Computed values

Compound, Symmetry, System, Method, Remark, Result, experiment
Cr3Mn4, "I4/mmm, no. 139", -, PBEsol, -, volume per atom 10.7 Å³ per atom, -
Ag2CdSiO4, "I-4, no. 82", -, HSE12s, -, computed bandgap energy 1.48 eV, -
InSbF6, "C2/m, no. 12", +3% uniaxial strain along [100], PBEsol, doubtful, hole effective mass (harmonic mean over directions) 1.154 mₑ, -
GaBiV2O8, "P-1, no. 2", -, M05-2X, -, computed bandgap energy 6.17 eV, -
Ni2AgCu2Al5, "C2/m, no. 12", -, EAM (force field), doubtful: it relaxed to a cell whose proportions differ from the given one's by over 8%; without LO-TO splitting, highest optical phonon frequency at Γ 329 cm-1, -
CuSiF6, "P-31c, no. 163", -, r2SCAN, -, cell length a 4.701 Å; lattice parameter c 8.762 Å; density ρ 4.073 g cm⁻³; avg. NN distance rNN 1.737 Å, -
TaWS2Se2, -, 2D sheet, LDA, doubtful, electron work function 5.98 eV, -
C17H15NO4, "P1, no. 1", +1% biaxial strain in the (001) plane, HSE06+D3(BJ), -, computed minimum vertical band gap 3.386 eV, -
CsCd4Bi3, "P4/mmm, no. 123", -, AM05, -, volume per atom 33.4 Å³ per atom, -
Ga3In4As4Sb3, "R3m, no. 160", +2% biaxial strain in the (0001) plane, r2SCAN, -, volume per atom 29.5 Å³ per atom, -
Y2In3GaN6, P4mm, at 5 GPa, r2SCAN, -, DOS within ~0.4 eV of EF 0.156 states/eV per atom, -
Zr2SnS3Se3, P3m1, -, rev-vdW-DF2, -, volume per atom 23.9 Å³ per atom, -
Ag2SiS3, Cmc21, -, r2SCAN, -, volume per atom 21.2 Å³ per atom, -
ScPd2Ga4, "R-3m, no. 166", +1% uniaxial strain along [11-20], HSE12s, -, computed bandgap energy 0.00 eV, -
ordered Co2Sn0.5Ge0.5, "Pmc21, no. 26", -, WC, doubtful: it includes the strain energy of another functional's geometry, heat of formation -0.04 eV per atom, -
ordered ZnS0.5Se0.5, "Cm, no. 8", +1% uniaxial strain along [100], r2SCAN, -, maximum first-shell bond length around sulfur 2.369 Å; mean ε_trans -0.293 %, -
CaReSb2, P4/nmm, -, LAK, -, DOS within ~0.2 eV of EF 0.537 states/eV per atom, -
Ba6NiAu, P-31c, on the lattice of Ba6NiCu, PBEsol, -, elastic stiffness coefficient c33 29.62 GPa; elastic stiffness coefficient c44 8.28 GPa; Poisson's ratio (Hill) 0.263; polycrystalline longitudinal sound velocity 2.316 km s⁻¹; vt (polycrystal) 1.313 km s⁻¹; Debye temperature (elastic) 121.4 K, -
Bi-IV, -, -1% uniaxial strain along [010], HSE06, -, DOS within ~0.2 eV of EF 0.472 states/eV per atom; E_strain 0.460 meV/atom; uniaxial stress σ (positive in tension) -0.397 GPa, -
Hg3Sn3S2Te4, "P4mm, no. 99", -, PBEsol, -, volume per atom 27.0 Å³ per atom, -
Xe, "P63/mmc, no. 194", -, evGW0@r2SCAN, -, computed bandgap energy 10.14 eV, Xe (Fm-3m): band gap 9.33 eV (limit of the j=3/2 exciton series)
CuNbO3, "P21/c, no. 14", +2% biaxial strain in the (001) plane, HSE12s, -, computed bandgap energy 2.20 eV, unstrained CuNbO3 (C2/m): band gap 2.0 eV (approximate value)
Ga4Al3P4As3, "R3m, no. 160", -, PET-OMAD-S (machine-learned potential), -, elastic stiffness coefficient c44 35.37 GPa; Poisson's ratio (Hill) 0.267; Vickers hardness predicted by an empirical model 6.143 GPa; polycrystalline longitudinal sound velocity 5.698 km s⁻¹; vt (polycrystal) 3.212 km s⁻¹; Debye temperature (elastic) 383.7 K, -
SnZr2Se3Te3, "P3m1, no. 156", -, r2SCAN+rVV10, -, density ρ 5.961 g cm⁻³; avg. NN distance rNN 2.799 Å; cell length a 3.898 Å; lattice parameter c 19.50 Å; mean distance d_avg of the 6 nearest atoms from the Sn site 2.738 Å, -
La3AgO6, P2/m, -, PBEsol, -, heat of formation -2.75 eV per atom, -
ScHOSe, "P21/m, no. 11", -, MS2, -, hole effective mass (harmonic mean over directions) 0.657 mₑ, -
CuBiTe, "C2/c, no. 15", on the lattice of AuBiTe, r2SCAN, -, avg. NN distance rNN 2.654 Å, -
ordered Hf0.8Zr0.2Mn, "P4/mmm, no. 123", spins alternating (110) planes, PBEsol, doubtful, magnetization M 0.00 μB/atom, -
TeO2, C2/c, +4.5% shear strain between [100] and [010], HSE06+BSE, "doubtful: the k-points may have missed a band edge, or a crossing of bands", binding energy of the lowest zero-momentum exciton 0.876 eV, -
V3Se, "I-42m, no. 121", +1.5% uniaxial strain along [001], PET-MAD-S 1.6 (machine-learned potential), -, E_strain 1.925 meV/atom; uniaxial stress σ (positive in tension) 3.018 GPa, -
Hf3V, "Cmcm, no. 63", -, r2SCAN, -, computed bandgap energy 0.00 eV, -
TaFeTe2, "P3m1, no. 156", spins up-up-down, HSE06+D3(BJ), -, computed bandgap energy 0.00 eV, -